Calculated properties

According to r²SCAN, Zr2MoAl3 (R-3m, no. 166) has a resistivity times mean free path along worst axis of 20.1 ×10⁻¹⁶ Ω m² and a spin polarisation of current of 1 %.

At the r²SCAN level, CeAlSi2 (P-3m1) shows a mean Bader charge (Ce) of 1.38 e, a mean Bader charge (Al) of 1.83 e and a mean Bader charge (Si) of -1.61 e.

According to r2SCAN shifted to the HSE06 gap, Na6ZnO4 (P63mc, no. 186) has an onset of direct absorption at 1 per μm of 3.22 eV, a computed onset above band gap of 0.05 eV, an onset of direct absorption at 10 per μm of 3.72 eV, a direct absorption at 589 nm of 0.00 per μm and an efficiency of an ideal solar cell 0.5 μm thick by direct absorption of 2.7 %.

At the r²SCAN level, HfB12 (Fm-3m, no. 225) shows an absorption of a small sphere in water (400 to 700 nm) of 23 μm²/μm³ and an absorption of a small sphere in water (700 to 1350 nm) of 7.8 μm²/μm³.

At the r²SCAN level, SrMgF4 (Cmcm, no. 63) shows a gap slope with pressure of 124 meV/GPa, a computed gap slope with log volume of -6.58 eV, a computed least direct gap slope with log volume of -6.89 eV and a hydrostatic bulk modulus of 53.2 GPa.

At the r2SCAN+U level, NaPb2PuBr8 (P-1, no. 2) shows an energy above hull of 21 meV/atom and a density of 5.11 g/cm³.

According to r²SCAN, BaMg4In8 (I4/mmm, no. 139) has a colour CIELAB (L*) of 89, a colour CIELAB (a*) of 0.00, a colour CIELAB (b*) of -2 and a colour CIELAB (C*) of 2.

According to r²SCAN, Cu2Au4Zn5 (P2/m) has a mean Bader basin volume (Cu) of 11.5 Å³, a mean Bader basin volume (Au) of 20.1 Å³ and a mean Bader basin volume (Zn) of 13.0 Å³.

According to r²SCAN, KH2F3 (C2/c, no. 15) has a computed least direct gap of 8.29 eV.

At the r²SCAN level, Hf8Rh2O (C2/m, no. 12) shows an interband ε2 (0.5 eV) of 74, an interband ε2 (0.75 eV) of 53, an interband ε2 (1 eV) of 41, an interband ε2 (1.25 eV) of 29, an interband ε2 (1.5 eV) of 25 and an interband ε2 (2 eV) of 22.

According to r2SCAN+rVV10, RbZrS2F (P21/m) has a nearest neighbours (Zr–F) of 2.00 Å, a nearest neighbours (Zr–S) of 2.52 Å and a nearest neighbours (Rb–F) of 2.70 Å.

According to r²SCAN, YbPdAuSi2 (I-4m2, no. 119) has a states at the Fermi level per eV per atom of its element (Yb 5d) of 0.41, a states at the Fermi level per eV per atom of its element (Yb 4f) of 1.27, a states at the Fermi level per eV per atom of its element (Pd 4d) of 0.27, a states at the Fermi level per eV per atom of its element (Au 5d) of 0.13 and a states at the Fermi level per eV per atom of its element (Si 3p) of 0.33.

At the r²SCAN level, V6CrCo (Pm-3) shows a volume of 12.6 Å³/atom.

At the r²SCAN level, La2NiRh2 (Cmce) shows an interband ε2 (0.5 eV) of 56, an interband ε2 (0.75 eV) of 47, an interband ε2 (1 eV) of 35, an interband ε2 (1.25 eV) of 31, an interband ε2 (1.5 eV) of 28 and an interband ε2 (2 eV) of 24.

According to r²SCAN, Sr2AgZn4Sn3 (P-4m2, no. 115) has a colour CIELAB (L*) of 79, a colour CIELAB (a*) of -1, a colour CIELAB (b*) of -1 and a colour CIELAB (C*) of 1.

When C10H7BrN2O2 (P-1) is measured, the volume is 11.11 Å³/atom (153 K, diffraction). According to r2SCAN+rVV10, C10H7BrN2O2 (P-1) has a volume of 10.6 Å³/atom.